Computed values

cubic SrTiO3 (Pm-3m), input space group Pmmm, No. 47 by DFT-PBE (remark: doubtful: it includes the strain energy of another functional's geometry) → E_f -3.11 eV per atom [experiment: formation enthalpy = -1653 kJ/mol (perovskite, galvanic cell measurements)]
Cl3 Sb1 Sr3 (Pm-3m) by PET-OMat-S+D3(BJ) (machine-learned potential) → E_f -2.11 eV per atom
Ca1 Li2 S4 Zr1 (Pc) by DFT-PBEsol → E_f -1.65 eV per atom
Ba2 Ga1 O6 Ta1 (Fm-3m) by DFT (LDA) → E_f -3.11 eV per atom
Ba2 O9 Sn1 Sr1 Ti2 (Cmmm) by DFT-PBE → E_f -2.77 eV per atom
Hf4AgZnAl6 (C2/m) by LAK (remark: doubtful: it includes the strain energy of another functional's geometry) → E_f -0.41 eV per atom
Ag1 In2 Sb1 Sn2 (P-6m2) by SCAN (remark: doubtful: it includes the strain energy of another functional's geometry) → E_f 0.16 eV per atom
Co1 Cr1 O3 (R3c) by DFT-PBE (remark: not the ground state) → E_f -1.50 eV per atom
anatase IrO2 (I41/amd) by DFT-r2SCAN → E_f -0.63 eV per atom [experiment: IrO2 (P42/mnm): formation enthalpy = -243 kJ/mol (298 K, Barin thermochemical tables)]
Co3 La1 Mn2 (P6/mmm) by MACE-MPA-0 (machine-learned potential) → E_f -0.03 eV per atom
As1 Ga1 P1 Tl1 (I-4m2) by DFT-PBE → E_f -0.07 eV per atom
Bi1 Na1 O6 Zr2 (P4mm) by MACE-MPA-0+D3(BJ) (machine-learned potential) → E_f -2.71 eV per atom
BiSb3SeTe5 (Cm) by DFT (LDA) (remark: doubtful: it includes the strain energy of another functional's geometry) → E_f -0.16 eV per atom
Ag3ScF2Cl4 (I4/mmm) by PET-MAD-S 1.6 (machine-learned potential) → E_f -1.63 eV per atom
Cu3 Ni3 Sn2 (Pm) by PET-OMat-S (machine-learned potential) → E_f -0.08 eV per atom
ZrTiPd2Sn2 (P-4m2) by PET-MAD-S 1.6 (machine-learned potential) → E_f -0.73 eV per atom
Hf1 O8 Si2 Zr1 (I-4m2) by DFT (LDA) (remark: doubtful: it includes the strain energy of another functional's geometry) → E_f -3.58 eV per atom
As1 In4 P1 Sb2 (Pm) by DFT-PBE → E_f -0.14 eV per atom
Au10 Ca1 Hf1 (P6/mmm) by DFT (LDA) (remark: doubtful: it includes the strain energy of another functional's geometry) → E_f -0.15 eV per atom
Au2 S4 Sn1 Zn1 (I-4) by RPBE (remark: doubtful: it includes the strain energy of another functional's geometry) → E_f -0.18 eV per atom
AuAlAsI (R3m) by DFT-PBE → E_f -0.27 eV per atom
Br1 Mn1 P1 Rb1 (Cc) by DFT-PBEsol (remark: not the ground state) → E_f -0.53 eV per atom
Ge4 Pb1 S1 Te4 (R3m) by rVV10 → E_f -0.22 eV per atom
Ni1 Pd1 Si2 (Pmn2_1) by DFT-PBE (remark: doubtful: it includes the strain energy of another functional's geometry) → E_f -0.45 eV per atom